DFT results

K3ScCl6 (space group R-3) (+2.4% uniaxial strain along [0001]) was studied in HSE06+BSE, where its binding energy of the lowest direct exciton equals 2.362 eV, its energy of the lowest bright exciton equals 3.926 eV and its refractive index at 589 nm with excitons equals 1.752.
Experiment gives InP (F-43m) a volume of 25.03 Å³/atom (diffraction). Within PET-OMAD-S (machine-learned potential), InP (space group P-6m2) is found to have a volume of 21 Å³ per atom.